Calculated properties

Sb4Te2Se [R-3m] | PBE | volume: 32 Å³/atom
NbMoPt6 [P-6m2, #187] | r2SCAN | volume: 15 Å³/atom
AgZn [R-3m] | PBE | volume: 16 Å³/atom [experiment: AgZn (Pm-3m): volume 15.72 Å³/atom (diffraction)]
LaAgO2 [R-3m, #166] | PBE | volume: 20 Å³/atom
InCu7O4 [R-3m, #166], under an applied pressure of 4 GPa | PBE | volume: 14 Å³/atom
LuRu3C [Pm-3m, #221], +2.4% equibiaxial strain in (110) | LDA | volume: 14 Å³/atom
Co4GeSi [P-6m2, #187], under an applied pressure of 2.5 GPa | PET-OMAD-S (machine-learned potential) | volume: 11 Å³/atom
Pt3Fe3Co2 [P-4m2, #115] | PET-OMat-S (machine-learned potential) | volume: 13 Å³/atom
ReTaAs3 [Cm, #8], +2% equibiaxial strain in (100) | SevenNet-l3i5 (machine-learned potential) | volume: 18 Å³/atom
Ba2PSbO6 [Fm-3m, #225] | r2SCAN | volume: 13 Å³/atom
BaSrRu2O6 [P4/mmm, #123] | PBE | volume: 13 Å³/atom
Ga2NP [P3m1, #156] | RPBE | volume: 17 Å³/atom
TaWMo2N4 [Pmm2] | PET-MAD-S 1.6 (machine-learned potential) | volume: 10 Å³/atom
InSb-I | PW91 | volume: 36 Å³/atom [experiment: volume 33.85 Å³/atom (diffraction)]
InBSb2 [P3m1, #156] | PBEsol | volume: 25 Å³/atom
Ga3Al3As2Sb4 [Cm, #8], -2.4% equibiaxial strain in (100) | PET-OMat-S (machine-learned potential) | volume: 27 Å³/atom
cubic BaFeO3 | MACE-MPA-0 (machine-learned potential) | volume: 13 Å³/atom [experiment: BaFeO3 (R3m): volume 13.08 Å³/atom (293 K, diffraction)]
Be12Pt [I4/mmm] | PET-OMat-S (machine-learned potential) | volume: 8 Å³/atom
TiTa2Nb3N6 [P3m1, #156], -1.6% equibiaxial strain in (0001) | r2SCAN | volume: 10 Å³/atom
Ta2NbWS8 [P-1, #2] | PBEsol | volume: 19 Å³/atom
BaNCTeCl [P21/m, #11], -2.4% equibiaxial strain in (100) | PET-OMat-S (machine-learned potential) | volume: 27 Å³/atom
cubic Rb3Bi | PBEsol | volume: 44 Å³/atom
FePtNi6 [P4/mmm, #123], uniaxial [110] strain of +1% | EAM (force field) | volume: 11 Å³/atom
Mo2Ru2CP3 [P3m1, #156], +1.5% equibiaxial strain in (0001) | PBE | volume: 14 Å³/atom
Y2InN3 [I4/mmm, #139] | PBEsol | volume: 14 Å³/atom
SnReS2Se2 [P3m1] | r2SCAN+D3(BJ) | volume: 22 Å³/atom
Pt [Fm-3m] | PBE | volume: 16 Å³/atom [experiment: volume 15.08 Å³/atom (diffraction)]
ScPb2NbO6 [P4/mmm, #123] | PBEsol | volume: 13 Å³/atom
Zr3Ge3N8 [R3, #146] | PBEsol | volume: 12 Å³/atom
TiTaAl2 [P3m1], -1.2% biaxial strain in the (0001) plane | SevenNet-l3i5 (machine-learned potential) | volume: 17 Å³/atom
tetragonal rutile SnO2, +2.4% equibiaxial strain in (110) | rigid-ion Morse (force field) | volume: 12 Å³/atom [experiment: unstrained SnO2 (P42/mnm): volume 11.92 Å³/atom (diffraction)]
Nb [Im-3m], +1.5% biaxial strain in the (001) plane | r2SCAN+SOC | volume: 18 Å³/atom [experiment: unstrained Nb (Im-3m): volume 18.56 Å³/atom (diffraction)]